How well do first-principles methods describe Ag2Bi2S3Cl2 (P-1)?

Volume. Calculations give 24.37 Å³/atom with r2SCAN. In the lab it is 23.71 Å³/atom (diffraction).